Crystal, Space group, Case, Functional, Result, observed
Sn3GeO8, I-42m, -, GGA-PBEsol, a-axis lattice constant 4.953 Å; unit-cell edge length c 10.63 Å; mass density 7.088 g/cm^3; mean nearest-neighbour (NN) spacing 1.938 Å; shortest Sn–neighbor distance in the first coordination shell 2.019 Å; longest Sn bond length in the first coordination shell 2.218 Å, -
MnPS3, C2/m, +0.75% uniaxial strain along [010], r2SCAN+rVV10, a-axis lattice constant 6.011 Å; b-axis lattice constant 10.52 Å; unit-cell edge length c 6.759 Å; mass density 2.959 g/cm^3; mean nearest-neighbour (NN) spacing 2.141 Å; shortest S–neighbor distance in the first coordination shell 2.025 Å, "MnPS3 (monoclinic layered, C2/m): a = 6.078, b = 10.533, c = 6.789 Å (single crystal, single-crystal XRD, on the paper's own axes)"
ScTaNb2Mn2, Imm2, -1% biaxial strain in the (001) plane, GGA-PBEsol, a-axis lattice constant 5.044 Å; b-axis lattice constant 5.329 Å; unit-cell edge length c 7.037 Å; mass density 9.157 g/cm^3; mean nearest-neighbour (NN) spacing 2.641 Å; shortest Nb–neighbor distance in the first coordination shell 2.535 Å, -
Si7C, P3m1, -, GGA-PBE, a-axis lattice constant 3.678 Å; unit-cell edge length c 12.21 Å; mass density 2.421 g/cm^3; mean nearest-neighbour (NN) spacing 2.191 Å; shortest C–neighbor distance in the first coordination shell 1.918 Å; longest C bond length in the first coordination shell 1.918 Å, -
ScCu4In3O8, "C2/m, #12", +0.8% biaxial strain parallel to (001), GGA-PBE, a-axis lattice constant 11.92 Å; b-axis lattice constant 3.344 Å; unit-cell edge length c 11.46 Å; mass density 5.705 g/cm^3; mean nearest-neighbour (NN) spacing 1.949 Å; shortest Sc–neighbor distance in the first coordination shell 2.143 Å, -
Zn4TeSSe2, "Pm, #6", -, GGA-PBEsol, a-axis lattice constant 6.575 Å; b-axis lattice constant 4.005 Å; unit-cell edge length c 6.937 Å; mass density 5.266 g/cm^3; mean nearest-neighbour (NN) spacing 2.400 Å; β (conventional cell) 90.00 °, -
ScMn6Ge6, P6/mmm, +3% uniaxial strain along [1-100], GGA-PBE, a-axis lattice constant 5.232 Å; unit-cell edge length c 8.058 Å; mass density 7.175 g/cm^3; mean nearest-neighbour (NN) spacing 2.537 Å; shortest Ge–neighbor distance in the first coordination shell 2.500 Å; longest Ge bond length in the first coordination shell 2.730 Å, "unstrained ScMn6Ge6 (P6/mmm): a = 5.168, c = 8.09 Å (1.5 K, neutron powder diffraction)"
Zn2STe, R3m, +2.25% uniaxial strain along [0001], GGA-PBE, a-axis lattice constant 4.090 Å; unit-cell edge length c 20.60 Å; mass density 4.847 g/cm^3; mean nearest-neighbour (NN) spacing 2.451 Å; shortest Zn–neighbor distance in the first coordination shell 2.368 Å; longest Zn bond length in the first coordination shell 2.693 Å, -
W6Mo4Ni5, "P4_2/mnm, #136", -, GGA-PBE, a-axis lattice constant 9.282 Å; unit-cell edge length c 4.944 Å, -
NaYZr2O6, "Amm2, #38", -, GGA-PBE, a-axis lattice constant 8.283 Å; b-axis lattice constant 5.741 Å; unit-cell edge length c 5.999 Å; mass density 4.544 g/cm^3; mean nearest-neighbour (NN) spacing 2.091 Å, -
CdZn5Se6, "P3m1, #156", -, GGA-PBEsol, a-axis lattice constant 4.024 Å; unit-cell edge length c 19.96 Å; mass density 5.417 g/cm^3; mean nearest-neighbour (NN) spacing 2.456 Å, -
Pb4Zn2SeTe5, "Pm, #6", uniaxial strain ε = -0.5% along [100], GGA-PBE, a-axis lattice constant 7.740 Å; b-axis lattice constant 4.463 Å; unit-cell edge length c 12.35 Å; mass density 6.719 g/cm^3; mean nearest-neighbour (NN) spacing 2.847 Å; shortest Se–neighbor distance in the first coordination shell 2.933 Å, -
Nb5Si3, "I4/mcm, #140", +3% biaxial strain parallel to (001), GGA-PBEsol, a-axis lattice constant 6.742 Å; unit-cell edge length c 11.55 Å; mass density 6.942 g/cm^3; mean nearest-neighbour (NN) spacing 2.595 Å; shortest Nb–neighbor distance in the first coordination shell 2.602 Å; longest Nb bond length in the first coordination shell 3.234 Å, "unstrained Nb5Si3 (I4/mcm): a = 10.018, c = 5.072 Å (diffraction), density = 7.16 g/cm³"
Fe5ZnO8, "F-43m, #216", -, GGA-PBEsol, a-axis lattice constant 8.332 Å; mass density 5.428 g/cm^3; mean nearest-neighbour (NN) spacing 1.934 Å, -
SnGeSi10, "Cm, #8", +1.2% biaxial strain parallel to (001), GGA-PBEsol, a-axis lattice constant 17.30 Å; b-axis lattice constant 3.963 Å; unit-cell edge length c 7.798 Å; mass density 3.016 g/cm^3; mean nearest-neighbour (NN) spacing 2.387 Å; shortest Si–neighbor distance in the first coordination shell 2.347 Å, -
Ti4InAlN2, "P-6m2, #187", +2.4% biaxial strain parallel to (11-20), GGA-PBEsol, a-axis lattice constant 3.055 Å; unit-cell edge length c 14.05 Å; mass density 5.379 g/cm^3; mean nearest-neighbour (NN) spacing 2.287 Å; shortest Al–neighbor distance in the first coordination shell 2.880 Å; longest Al bond length in the first coordination shell 3.055 Å, -